Calculated properties

Q: What does r2SCAN meta-GGA give for rhombohedral F2Lu2OSe (space group #166) (+2% isotropic strain within the (11-20) plane)?
A: The volume per atom is 15 Å^3/atom.

Task: estimate the DFT (PBEsol) result for orthorhombic CdHgS3SeZn2 (space group #38).
Answer: volume per atom 23 Å^3/atom

Task: estimate the PET-OMat-S (machine-learned potential) result for InAlN2 (space group R3m) (-0.8% biaxial strain in the (10-10) plane).
Answer: volume per atom 13 Å^3/atom

Q: What does r2SCAN meta-GGA give for tetragonal F4Rb2V (space group #139) (+1% isotropic strain within the (001) plane)?
A: The volume per atom is 17 Å^3/atom.

Q: What does SG4 give for α-quartz GeO2 (space group #152) (+1.5% isotropic strain within the (0001) plane)?
A: The volume per atom is 14 Å^3/atom.
Measurements on unstrained GeO2 (P3221) find a volume of 13.53 Å³/atom (diffraction).

Task: estimate the HSE06 hybrid DFT result for Cd4SSe2Te (space group Cmmm).
Answer: volume per atom 24 Å^3/atom

Task: estimate the HISS result for monoclinic AsIn2Sb (space group #12).
Answer: volume per atom 25 Å^3/atom

Q: What does AM05 give for trigonal CNTa2 (space group #156)?
A: The volume per atom is 13 Å^3/atom.

Task: estimate the vdW-DF-C09 result for rhombohedral Cu3Pt2 (space group #166) (-2.4% isotropic strain within the (0001) plane).
Answer: volume per atom 13 Å^3/atom

Q: What does r2SCAN+SOC give for tetragonal Ba2O6SnTa (space group #123) (uniaxial [110] strain of -0.75%)?
A: The volume per atom is 14 Å^3/atom.

Task: estimate the SevenNet-0 (machine-learned potential) result for O3-NaO2Ti.
Answer: volume per atom 11 Å^3/atom

Q: What does r2SCAN meta-GGA give for orthorhombic Co2HfZnZr (space group #44) (uniaxial [010] strain of +0.75%)?
A: The volume per atom is 15 Å^3/atom.

Q: What does DFT (PBEsol) give for hexagonal N2TiZr (space group #187)?
A: The volume per atom is 11 Å^3/atom.

Q: What does HSE06 hybrid DFT give for V3RuN (space group Pm-3m)?
A: The volume per atom is 12 Å^3/atom.

Q: What does optB88-vdW give for SiCN2 (space group Pmn21) (+1% biaxial strain in the (001) plane)?
A: The volume per atom is 9 Å^3/atom.

Task: estimate the DFT (PBEsol) result for hexagonal Ca4O9Ta2 (space group #176).
Answer: volume per atom 14 Å^3/atom

Task: estimate the MS1 result for V6NiPt (space group Pm-3).
Answer: volume per atom 13 Å^3/atom

Q: What does DFT-LDA give for Ba2AlTaO6 (space group Fm-3m) (at 2 GPa)?
A: The volume per atom is 12 Å^3/atom.

Task: estimate the DFT (PBEsol) result for hexagonal B2BaRh3 (space group #191) (+1% isotropic strain within the (0001) plane).
Answer: volume per atom 14 Å^3/atom

Q: What does r2SCAN meta-GGA give for tetragonal Al3InMn4 (space group #139)?
A: The volume per atom is 15 Å^3/atom.

Task: estimate the HSE06 hybrid DFT result for rhombohedral O8Pt3 (space group #148).
Answer: volume per atom 10 Å^3/atom

Q: What does MACE-MPA-0 (machine-learned potential) give for tetragonal Ag3Sc2Zr (space group #123)?
A: The volume per atom is 20 Å^3/atom.

Q: What does HSE06 hybrid DFT give for rhombohedral AlF6Li2Na (space group #148)?
A: The volume per atom is 11 Å^3/atom.

Task: estimate the DFT (PBEsol) result for trigonal Al4In2P5Sb (space group #156).
Answer: volume per atom 23 Å^3/atom